DFT results

DFT (PBE) gives monoclinic barium bismuthate (C2/m, monoclinic) a volume of 17 A^3/atom. In experiments on BaBiO3 (C2/m), the volume is 16.51 Å³/atom (diffraction).

DFT (r2SCAN) gives hexagonal vanadium diboride a volume of 8 A^3/atom. Measurements on it find a volume of 7.82 Å³/atom (diffraction).

vdW-DF-C09 gives NiP2GeSe6 (C2, monoclinic) a volume of 23 A^3/atom.

SevenNet-l3i5 (machine-learned potential) gives Sr5In4Al (P4/mmm, tetragonal) a volume of 33 A^3/atom.

DFT (LDA) gives Al3Ta3N8 (P-6, hexagonal) (external pressure of 15 GPa) a volume of 12 A^3/atom.

DFT (PBEsol) predicts that MnFe3 (R-3m, rhombohedral) (-1% (11-20) biaxial strain) has a volume of 11 A^3/atom.

rVV10 gives Sn4Ge4Te9S3 (P1) a volume of 32 A^3/atom.

rigid-ion Morse (force field) gives Mg3ZnO4 (Cmmm, orthorhombic) (-2% (001) biaxial strain) a volume of 9 A^3/atom.

DFT (PBE) gives Ti2TaNi2Al11 (P4mm, tetragonal) a volume of 15 A^3/atom.

DFT (LDA) gives wurtzite cadmium sulfide a volume of 24 A^3/atom. In the lab, CdS (P63mc) shows a volume of 25.12 Å³/atom (diffraction).

rigid-ion Morse (force field) predicts that Ba2SrTi3O9 (Cmmm, orthorhombic) (+2% (001) biaxial strain) has a volume of 13 A^3/atom.

DFT (PBE) gives C14 NbMn2 a volume of 13 A^3/atom.

DFT (PBE) predicts that Ba3Al2Si2 (Immm) has a volume of 32 A^3/atom. Experiment gives Ba3Al2Si2 (Immm) a volume of 29.86 Å³/atom (diffraction).

DFT (LDA) gives Sc2CuS3Se (P-6m2, hexagonal) (uniaxially strained by -0.75% along [11-20]) a volume of 20 A^3/atom.

MACE-MPA-0 (machine-learned potential) gives CuPt-ordered GaAlAs2 (R3m) a volume of 24 A^3/atom.

rev-vdW-DF2 gives LiIr (P-6m2) a volume of 13 A^3/atom. Measurements on it find a volume of 13.36 Å³/atom (diffraction).